DFT results

hybrid DFT (HSE06) gives orthorhombic Sr₂PtTiO₅ (strontium platinum titanium oxide) (No. 25) a calculated least direct gap of 2.73 eV, a density of 6.95 g/cm³ and an energy above competing phases of 38 meV/atom.

DFT (r2SCAN) gives alpha-quartz silicon dioxide (No. 154) a calculated least direct gap of 6.89 eV. When SiO2 (P42/mnm) is measured, the optical gap is 8.75 eV (single crystal, 290 K, optical absorption threshold).

hybrid DFT (HSE06) gives trigonal Mg₃Ta₆O₁₁ (magnesium tantalum oxide) (No. 164) a calculated least direct gap of 1.72 eV.

r2SCAN+U+rVV10 gives monoclinic CrCl₂·2H₂O (No. 12) a calculated least direct gap of 2.03 eV.

hybrid DFT (HSE06) gives Zr3Te4I4 (P3m1) a calculated least direct gap of 1.24 eV.

hybrid DFT (HSE06) predicts that monoclinic Sr₂LaTaO₆ (strontium lanthanum tantalum oxide) (No. 14) has a calculated least direct gap of 5.50 eV.

r2SCAN+U gives Na2CrCl4 (P21/c) a calculated least direct gap of 1.82 eV.

hybrid DFT (HSE06) gives hexagonal rubidium hexafluorotantalate(V) (No. 194) a calculated least direct gap of 8.72 eV.

DFT-PBE gives cubic intermetallic ZrPtSn (No. 216) a calculated least direct gap of 1.59 eV.

hybrid DFT (HSE06) gives orthorhombic Cs₂Ni₃S₄ (cesium nickel sulfide) (No. 70) a calculated least direct gap of 2.78 eV.

HSEsol predicts that hexagonal KAgSe (potassium silver selenide) (No. 194) has a calculated least direct gap of 0.98 eV, a density of 4.69 g/cm³ and an energy above competing phases of -26 meV/atom. In the lab, KAgSe (PbFCl type, P4/nmm) shows a density of 4.84 g/cm³ (X-ray density, X-ray diffraction).

hybrid DFT (HSE06) gives tetragonal BaMgSbF (No. 129) a calculated least direct gap of 1.76 eV, a density of 4.81 g/cm³ and an energy above competing phases of -20 meV/atom.

hybrid DFT (HSE06) gives tetragonal LaBiV₂O₈ (lanthanum bismuth vanadium oxide) (No. 119) a calculated least direct gap of 4.68 eV.

hybrid DFT (HSE06) gives triclinic Hg₂TiI₆ (mercury titanium iodide) (No. 2) a calculated least direct gap of 1.42 eV.

hybrid DFT (HSE06) gives triclinic BiB₂O₃F₃ (No. 1) a calculated least direct gap of 6.16 eV, a density of 4.64 g/cm³ and an energy above competing phases of 0 meV/atom.

hybrid DFT (HSE06) gives cubic CsBiMgF₆ (cesium bismuth magnesium fluoride) (No. 216) a calculated least direct gap of 6.97 eV, a density of 4.94 g/cm³ and an energy above competing phases of 65 meV/atom.

DFT (r2SCAN) predicts that monoclinic K₂SrHfO₄ (potassium strontium hafnium oxide) (No. 13) has a calculated least direct gap of 4.55 eV.

hybrid DFT (HSE06) gives cubic sodium metaantimonate (No. 227) a calculated least direct gap of 3.69 eV. Experimentally, NaSbO3 (ilmenite, R-3) has a band gap of 3.6 eV.

hybrid DFT (HSE06) predicts that orthorhombic GaTeBr (No. 58) has a calculated least direct gap of 2.93 eV.

hybrid DFT (HSE06) predicts that monoclinic TlAl₃Te₅ (thallium aluminum telluride) (No. 11) has a calculated least direct gap of 0.96 eV.

hybrid DFT (HSE06) predicts that tetragonal Tl₂PdI₂Br₄ (No. 139) has a calculated least direct gap of 1.11 eV.

HSEsol gives rhombohedral Cu₂Mg₂Se₂S (No. 160) a calculated least direct gap of 1.94 eV, a density of 4.97 g/cm³ and an energy above competing phases of 21 meV/atom.

hybrid DFT (HSE06) predicts that tetragonal CaMgRhH₅ (calcium magnesium rhodium hydride) (No. 129) has a calculated least direct gap of 1.92 eV.

hybrid DFT (HSE06) predicts that hexagonal Li3P (P63/mmc) has a calculated least direct gap of 2.82 eV.

DFT (LDA) gives orthorhombic RbIF₈ (No. 38) a calculated least direct gap of 1.62 eV.

hybrid DFT (HSE06) predicts that CsTaS3 (Cmc21) has a calculated least direct gap of 1.26 eV.

hybrid DFT (HSE06) gives perovskite calcium zirconium sulfide (No. 62) a calculated least direct gap of 2.03 eV.

r2SCAN+U gives orthorhombic Ra₂TiTcO₆ (radium titanium technetium oxide) (No. 38) a calculated least direct gap of 1.69 eV.

hybrid DFT (HSE06) gives reidite (zirconium orthosilicate) a calculated least direct gap of 6.08 eV.

r2SCAN+rVV10 gives tetragonal Sr₂UF₈ (strontium uranium fluoride) (No. 139) a calculated least direct gap of 0.98 eV.

hybrid DFT (HSE06) gives orthorhombic K₂PtAs₂ (potassium platinum arsenide) (No. 63) a calculated least direct gap of 0.85 eV.

hybrid DFT (HSE06) predicts that Tl2Zr5Se8Br6 (P-3) has a calculated least direct gap of 1.10 eV.